{"compound": "F6 K1 Mn1 W1", "space_group": "No. 146", "method": "r²SCAN+U", "V/N [Å³ per atom]": 16.0}
{"compound": "Na1 O4 Ti2", "space_group": "No. 1", "method": "r²SCAN", "V/N [Å³ per atom]": 12.3, "expt.": "Na1 O4 Ti2 (Pnma): volume 10.51 Å³/atom (diffraction)"}
{"compound": "orthorhombic MgSiN2", "space_group": "No. 33", "method": "r²SCAN", "V/N [Å³ per atom]": 10.6}
{"compound": "Ba2 Cr1 K1 Te5", "space_group": "No. 63", "method": "r²SCAN+rVV10", "V/N [Å³ per atom]": 33.6}
{"compound": "Mg1 Pb5", "space_group": "No. 140", "method": "r²SCAN", "V/N [Å³ per atom]": 30.7}
{"compound": "La2MgSi2", "space_group": "P4/mbm", "method": "GGA-PBE", "V/N [Å³ per atom]": 25.3}
{"compound": "Sr2Mn2PdSb4", "space_group": "P4mm", "method": "GGA-PBE", "V/N [Å³ per atom]": 25.9}
{"compound": "As1 Ru4 Si1 V2", "space_group": "No. 123", "method": "r²SCAN", "V/N [Å³ per atom]": 13.2}
{"compound": "Co1 O4 P1", "space_group": "No. 152", "method": "r²SCAN", "V/N [Å³ per atom]": 13.5}
{"compound": "CrVO4-type TlPO4", "method": "HSE", "V/N [Å³ per atom]": 13.2, "expt.": "volume 12.73 Å³/atom (diffraction)"}
{"compound": "NaAg3Te2", "space_group": "P-3m1", "method": "HSEsol", "V/N [Å³ per atom]": 31.2}
{"compound": "B1 Li1 O4 Zn2", "space_group": "No. 7", "method": "GGA-PBEsol", "V/N [Å³ per atom]": 9.3}